Q: What does HSE give for NbAu6Ga [P4/mmm]?
A: The calculated energy band gap is 0.00 eV.

Q: What does r2SCAN+SOC give for HgAu5Cu2 [I4/mmm]?
A: The enthalpy of formation is 0.00 eV per atom.

Q: What does r²SCAN give for TiMoTe4 [Pmmn] (in the unit cell of ZrMoTe4)?
A: The DOS near EF (about ±0.4 eV) is 0.651 states/eV per atom.

Q: What does r²SCAN give for Pt10PbGe [P-1]?
A: The DOS near EF (about ±0.4 eV) is 0.721 states/eV per atom.

Task: estimate the DFT-LDA result for Cr3Co4Ge2 [P-3m1].
Answer: net spin moment 0.72 μB per atom

Task: estimate the r²SCAN result for Ti3MoSi2 [P4/mmm].
Answer: ρ × λ parallel to the c axis 17.27 10⁻¹⁶ Ω m²

Q: What does r²SCAN give for Cu2Sb-type MnAlGe [P4/nmm] (-2% isotropic strain within the (110) plane)?
A: The unit-cell edge length a is 3.838 Å, the unit-cell parameter c is 5.858 Å, the mass density is 5.951 g/cm3, the ⟨dNN⟩ is 2.482 Å, the smallest first-neighbour distance of aluminum is 2.458 Å and the d_max from Al to its first coordination shell is 2.755 Å.
In experiments on unstrained MnAlGe (tetragonal, P4/nmm), a = 3.91, c = 5.943 Å (X-ray diffraction) and the density is 5.65 g/cm³.

Q: What does PBEsol+U give for NiSnF6 [R-3] (at 5 GPa)?
A: The lowest zone-centre optic mode frequency (negative when imaginary) is 132.4 1/cm.

Q: What does GGA-PBEsol give for YAgCuIn [F-43m] (in the unit cell of ScAgCuIn)?
A: The calculated energy band gap is 0.00 eV.

Task: estimate the DFT-LDA result for ordered CaCuSb0.5As0.5 [Imma].
Answer: enthalpy of formation -0.74 eV per atom

Q: What does GGA-PBEsol give for AgMg2GaS4 [I-42m] (remark: doubtful)?
A: The direction-averaged hole mass mh (harmonic mean) is 2.033 m₀.

Q: What does r²SCAN give for Cs2AgPBr6 [Fm-3m]?
A: The enthalpy of formation is -1.18 eV per atom.

Task: estimate the vdW-DF3-opt1 result for YFBr2 [P6_3/mmc].
Answer: lowest zone-centre optic mode frequency (negative when imaginary) 20.59 1/cm

Task: estimate the GGA-PBEsol result for PbSi5C4Ge2 [P3m1] (remark: without LO-TO splitting).
Answer: ω_max(Γ) 825 1/cm

Task: estimate the HSE06+D3 result for Sr2TeI2 [P-3m1] (-1% isotropic strain within the (0001) plane).
Answer: lowest zone-centre optic mode frequency (negative when imaginary) 42.66 1/cm

Task: estimate the r²SCAN result for Nb3Pd2 [I4/mmm] (remark: without LO-TO splitting).
Answer: ω_max(Γ) 235 1/cm

Q: What does GGA-PBEsol give for RbK3Na2Sb2 [P3m1]?
A: The direction-averaged hole mass mh (harmonic mean) is 0.672 m₀, the GH is 9.51 GPa, the aggregate Young's modulus Y (VRH) is 23.49 GPa, the C11 is 31.16 GPa and the C12 is 9.42 GPa.

Q: What does r²SCAN give for Nb2Pd [I4/mcm] ((001) in-plane biaxial strain of -2.4%, no out-of-plane cell relaxation)?
A: The lowest zone-centre optic mode frequency (negative when imaginary) is 85.06 1/cm.

Task: estimate the r2SCAN+rVV10 result for CdZn4Te5 [P3m1] (-1% biaxial strain in the (0001) plane).
Answer: energy difference ΔE with respect to the unstrained lattice 1.852 meV/atom and half-trace of the in-plane stress tensor (compression negative) -1.026 GPa

Task: estimate the HSE result for CaAgZnSi2 [I-4m2] (-1.5% isotropic strain within the (001) plane) (remark: without LO-TO splitting).
Answer: ω_max(Γ) 467 1/cm

Q: What does TPSS give for Y2O2BrI [P4mm] (+6.75% shear strain between [110] and [001])?
A: The calculated lowest direct band-gap energy E_dir is 4.006 eV.

Task: estimate the PBEsol+D3(BJ) result for Ag2BrCl3 [Pm].
Answer: DOS near EF (about ±0.4 eV) 0.652 states/eV per atom

Q: What does DFT-LDA give for Sr2HfS4 [I4/mmm]?
A: The enthalpy of formation is -1.98 eV per atom.

Task: estimate the HSE result for TaCu2In [Fm-3m] ((110) in-plane biaxial strain of +3%, no out-of-plane cell relaxation).
Answer: calculated energy band gap 0.00 eV

Q: What does PET-OMat-S (machine-learned potential) give for Al3PAsSb [C222]?
A: The GH is 35.91 GPa, the aggregate Young's modulus Y (VRH) is 90.77 GPa, the VRH Poisson's ratio is 0.264, the HV (empirical estimate) is 5.423 GPa, the longitudinal sound velocity vl (polycrystalline) is 5.682 km/s and the aggregate shear-wave velocity VS is 3.219 km/s.

Task: estimate the OFR2 result for YTiO [P4/nmm].
Answer: V/N 15.1 Å3/atom

Q: What does DFT-LDA give for Cs2Na2HgSb2 [R-3m]?
A: The V/N is 39.2 Å3/atom.

Task: estimate the r2SCAN+D3(BJ) result for BaClBr [Pnma].
Answer: V/N 32.7 Å3/atom

Q: What does GGA-PBEsol give for 2H-SiC [P6_3mc] (-4.5% axial strain in the [0001] direction) (remark: without LO-TO splitting)?
A: The ω_max(Γ) is 898 1/cm.
In the lab, unstrained SiC (3-layer polytype, F-43m) shows a highest zone-centre phonon of 795 cm⁻¹ (Raman).

Q: What does GGA-PBEsol give for ordered Sr0.5Ca0.5Ga [Amm2]?
A: The bulk modulus B0 is 34 GPa.

Q: What does r²SCAN give for Zr3Cu3SiGe2 [P-62m]?
A: The DOS near EF (about ±0.2 eV) is 0.519 states/eV per atom.

Q: What does HSE give for AlIn3NP2As [Pm] (remark: doubtful: it includes the strain energy of another functional's geometry)?
A: The mixing energy relative to Al4NP2As and In4NP2As in the Pm structure is 69.56 meV/atom.